| Crystal | Space group | Case | experimental value | Functional | Remark | Highest Γ-point phonon frequency [cm^-1] |
|---|---|---|---|---|---|---|
| SrCaO4 | C2, #5 | biaxially strained by -1.5% in the (001) plane | - | DFT (PBEsol) | without LO-TO splitting | 898 |
| ZrVBi | I4/mmm, #139 | lattice parameters set to ZrVSb values | - | HSE06 hybrid DFT | without LO-TO splitting | 302 |
| CdZnSn2Sb4 | I-4, #82 | pressurized to 4.5 GPa | - | PET-OMat-S (machine-learned potential) | without LO-TO splitting | 209 |
| ZrMoSe3Te | P3m1 | +1.5% shear strain between [1-100] and [0001] | - | r2SCAN+rVV10 | without LO-TO splitting | 298 |
| Mg2MnHgTe4 | P3m1, #156 | lattice parameters set to Mg2CdHgTe4 values | - | SevenNet-0+D3(BJ) (machine-learned potential) | without LO-TO splitting | 250 |
| CdBeZn2S4 | P3m1, #156 | - | - | LC-ωPBE | without LO-TO splitting | 624 |
| AlB4N5 | Imm2, #44 | pressurized to 12 GPa | - | DFT (PBEsol) | without LO-TO splitting | 1176 |
| anatase-type zirconium oxide | - | - | ZrO2 (monoclinic, P21/c): highest zone-centre phonon = 757 cm⁻¹ (highest Raman-active mode, Raman spectroscopy) | DFT (PBEsol) | without LO-TO splitting | 618 |
| HfSi3C4 | P-4m2 | - | - | GFN1-xTB (tight binding) | without LO-TO splitting | 723 |
| B4P3Sb | P3m1 | - | - | r2SCAN meta-GGA | without LO-TO splitting | 800 |
| 4H hexagonal elemental silver | - | uniaxial ε_[11-20] = +2.4%, ε_⊥ = 0 | - | GFN1-xTB (tight binding) | without LO-TO splitting | 157 |
| CuAl2-type Ta2Ni | - | biaxially strained by +3% in the (001) plane, cell otherwise fixed | - | r2SCAN meta-GGA | without LO-TO splitting | 333 |
| BaSrS2O8 | R-3, #148 | - | - | DFT (PBEsol) | without LO-TO splitting | 1145 |
| dicesium plutonium hexachloride | P-3m1, #164 | biaxially strained by +2.4% in the (11-20) plane, cell otherwise fixed | - | PET-OMat-S (machine-learned potential) | without LO-TO splitting | 277 |
| indium(III) phosphide | P4_2/mnm, #136 | - | InP (zinc blende (B3), F-43m): highest zone-centre phonon = 306.9 cm⁻¹ (confocal micro-Raman) | DFT (PBEsol) | without LO-TO splitting | 341 |
| InAl3P3As | Pmm2, #25 | pressurized to 3 GPa | - | r2SCAN meta-GGA | without LO-TO splitting | 464 |
| MoCu5 | Cmmm, #65 | lattice parameters set to MoNi5 values | - | r2SCAN meta-GGA | without LO-TO splitting | 291 |
| LiYPtSi | F-43m, #216 | - | - | vdW-DF-cx | without LO-TO splitting | 373 |
| bismuth sulfide chloride | P3m1, #156 | - | - | rVV10 | without LO-TO splitting | 254 |
| In6P2As3Sb | Pmm2 | - | - | PET-OMAD-S+D3(BJ) (machine-learned potential) | without LO-TO splitting | 328 |
| ZrNi2P2 | I4/mmm, #139 | - | - | HSE06 hybrid DFT | without LO-TO splitting | 487 |
| InAl2GaAs2Sb2 | Pm, #6 | biaxially strained by +1.5% in the (010) plane, cell otherwise fixed | - | PET-OMAD-S (machine-learned potential) | without LO-TO splitting | 328 |
| Ag2ZnGeS4 | I-42m | - | - | PET-OMat-S (machine-learned potential) | without LO-TO splitting | 350 |
| TiPdGe | P-62m, #189 | biaxially strained by +1.2% in the (0001) plane | - | DFT (PBEsol) | without LO-TO splitting | 262 |